Computed values

- GaS (#166): LDA (remark: doubtful: it includes the strain energy of another functional's geometry) formation energy -0.75 eV/atom [lab value: GaS (P63/mmc): formation enthalpy = -209.2 kJ/mol (298.15 K)]
- ZrHf3CN3 (#107), neutral N-site vacancy (next to 4 Hf and 2 Zr), 32 atoms per supercell, pure elements as reference: PBE formation energy 3.50 eV
- ZrO2, slab model of the (010) surface, ca. 8 Å thick, outermost zirconium exchanged for tungsten: PBE mean distance to the nearest neighbour 1.974 Å, height between the outermost atoms 6.344 Å, distance from a replaced site to the nearest atom of the rest of the film 1.814 Å
- (100)-oriented wurtzite-derived MgGeN2 surface, film 8.2 angstroms in thickness: PBEsol electron affinity 3.53 eV
- R8 Ge (R-3), P substituting for Ge (site 2 of 2), 1 in 32: PET-OMAD-S (machine-learned potential) substitution energy 0.17 eV
- HfCo2 (Fd-3m): PBEsol lattice constant a 6.770 Å [lab value: a = 6.918 Å (C15 Cu2Mg type)]
- TaHf2S5Se (#8), free-standing 2D crystal, 1-layer: PET-OMat-S (machine-learned potential) (remark: doubtful: it includes the strain energy of another functional's geometry) formation energy -1.34 eV/atom
- Al3Co6TaNiTi (#25): LDA density of states within about 0.4 eV of the Fermi level 0.971 states/eV per atom, spin polarisation near the Fermi level -29.20 %, largest spin moment on one atom 1.221 μB
- Al3CoRu2 (#65), neutral Ru-site vacancy, 24 atoms per supercell: PBEsol (remark: doubtful) density of states within about 0.4 eV of the Fermi level 0.613 states/eV per atom
- RuReB4 (#187), neutral Ru-site vacancy, 24 atoms per supercell: r²SCAN density of states within about 0.4 eV of the Fermi level 0.254 states/eV per atom
- ordered WS0.5Se1.5 (#12): GLLB-SC hole mass (harmonic mean over directions) 0.877 m_e
- W3SeS5, free-standing 2D crystal: HSEsol (remark: doubtful) ionization potential 5.88 eV
- AlScLa2O6 (#148), neutral O-site vacancy, 30 atoms per supercell: PBE computed widest gap near the Fermi level 2.039 eV, computed gap between filled and empty levels 0.995 eV
- Al3GaZn2O8 (#166): HSE06 computed widest gap near the Fermi level 5.226 eV, computed gap between filled and empty levels 5.226 eV
- (001)-oriented NaCl-type LiH surface, film 10.1 angstroms in thickness: r²SCAN surface energy 0.38 J/m2
- Mn3Ni3AsP2 (P-6): PBEsol formation energy -0.52 eV/atom
- (110)-oriented zinc-blende AlP surface (#216), film 9.7 angstroms in thickness: PBEsol ionization potential 5.72 eV
- graphite (C) (P63/mmc): vdW-DF2 volume 9.3 Å³/atom [lab value: volume = 8.82 Å³/atom (diffraction)]
- osbornite (TiN): r²SCAN density of states within about 0.4 eV of the Fermi level 0.411 states/eV per atom, shear modulus (Hill average) 205.9 GPa, Young's modulus (Hill average) 501.7 GPa, elastic constant C11 636.0 GPa, elastic constant C12 127.4 GPa, elastic constant C44 178.7 GPa [lab value: shear modulus = 176.2 GPa, Young's modulus = 350 GPa, C11 = 625 GPa (cubic), C12 = 165 GPa (cubic), C44 = 163 GPa (cubic)]
- (001)-oriented Cd surface (#139), film 13.0 angstroms in thickness: PBEsol density of states within about 0.2 eV of the Fermi level 0.376 states/eV per atom
- WS2 (#194), free-standing 2D crystal, 1-layer: LDA ionization potential 5.90 eV [lab value: WS2 (R3m): ionisation energy = 5.74 eV (film, 1 layer)]
- Cd6S3Se2Te (#8): LDA lattice constant a 15.59 Å, lattice constant b 4.214 Å, lattice constant c 10.03 Å
- (010)-oriented NiPdGeSi surface (#11), film 5.1 angstroms in thickness: PBEsol mean distance to the nearest neighbour 2.286 Å, distance between the film's outermost nuclei 3.392 Å, shortest distance between two atoms 2.204 Å
- In2NCl (Pmn21), sheet, 1 layer: PBE+D3(BJ) ionization potential 5.57 eV